Calculated properties

At the r2SCAN+rVV10 level, WTeS in Cmc21 (elements: metals) shows an energy of the cheapest swap of two unlike atoms of 7.82 eV. According to DFT (r2SCAN), ZnP3Cl2 in P2, #3 has a density of 2.43 g/cm³ and a cohesive energy of 3.03 eV/atom. According to r2SCAN+D4, Bi2Pt2AuTe4 in Pbca, #61 has a density of 10.96 g/cm³, an energy above competing phases of 139 meV/atom and a states at Fermi level of 0.52 per eV per atom. At the an optimally tuned hybrid (PBE-based, with a spin-orbit correction) level, LaSbS3 in P21/c, #14 shows a calculated excess of the least direct gap over the band gap, by the optimally tuned hybrid of 0.24 eV. According to RPBE, the (112) surface plane of ordered Zr0.5Ti0.5Al3 in P4/mmm, #123 (slab: large) has an adsorption energy of H by RPBE of -0.47 eV. At the DFT (r2SCAN) level, the (001) surface plane of PtCuAl4 in P4/mmm, #123 shows a surface energy of 1.6 J/m2. According to DFT (r2SCAN), ScBe2 in P6/mmm, #191 has a volume of 14 Å³/atom. According to DFT (r2SCAN), Hf2TaC3 in I4/mmm, #139 has a volume of 12 Å³/atom. According to DFT (r2SCAN), the (001) surface of LiSr15(O2)16 in Cm (remark: perhaps lowered by a distortion) has a surface energy of 0.3 J/m2. According to DFT (r2SCAN), Ti6Nb2N8Te in Cmmm, #65 has a formation energy of -1.6 eV/atom. According to DFT (r2SCAN), the (11-20) surface of Ni2In2Sn in P3m1 (no spin) has a work function of 4.4 eV. At the r2SCAN+rVV10 level, Ba2Sn in Pnma shows a formation energy of -0.8 eV/atom. At the DFT (r2SCAN) level, the (210) surface plane of Nb3Al2C in P4132, #213 shows a work function of 4.0 eV. At the DFT (r2SCAN) level, Lu3Ti13C8 in R-3m shows a magnetic moment of 0.0 μB/atom. According to hybrid DFT (HSE06), KCuTe in P63/mmc, #194 has a volume of 29 Å³/atom. Experiment gives it a volume of 28.57 Å³/atom (diffraction). According to r2SCAN+rVV10, Ba2Bi2O5 in P21/c, #14 has a bulk modulus of 56 GPa. According to DFT (r2SCAN), the (010) surface of Ba2Lu2Se5 in Cmc21 (another cut) has a surface energy of 0.5 J/m2. According to r2SCAN+rVV10, the (001) surface plane of stannite-type copper zinc tin sulfide has a semilocal electron affinity of 4.52 eV and a semilocal ionisation energy of 4.87 eV. When Cu2ZnSnS4 (I-4) is measured, the ionisation energy is 5.28 eV (single crystal, XPS). According to r2SCAN+rVV10, the (310) surface plane of Tl4SeCl2 in I-42d, #122 has a surface energy of 0.3 J/m2. At the DFT (r2SCAN) level, the (101) surface plane of RhTa7Nb7ReO40 in Cm, #8 shows a surface energy of 0.7 J/m2. According to hybrid DFT (HSE06), YAlAs2 in P3m1, #156 has a calculated band gap of 0.9 eV. According to r2SCAN+U, Cs16Li16Co7O28(PO4) in P1, #1 has a volume of 17 Å³/atom. At the a calculation of effective masses (r2SCAN on HSE06's structure, without spin-orbit coupling) level, SrO (strontia) in P63/mmc, #194 shows a density-of-states mass of the electrons of 1.72 mₑ, a density-of-states mass of the holes of 1.42 mₑ, a mean hole mass of 0.99 mₑ, an electrons' least distance to the next band, among the states near their edge of 2.43 eV, an electron mass in the lightest direction of 0.59 mₑ and an electron mass in the heaviest direction of 0.87 mₑ. Experimentally, SrO (Fm-3m) has an electron mass of 0.77 m_e (polaron, Hall mobility). At the hybrid DFT (HSE06) level, AgO in P21/c shows a calculated least direct gap of 1.09 eV and a calculated band gap with spin-orbit coupling of 0.85 eV. As measured, it has a band gap of 1.1 eV (upper end of a quoted experimental range).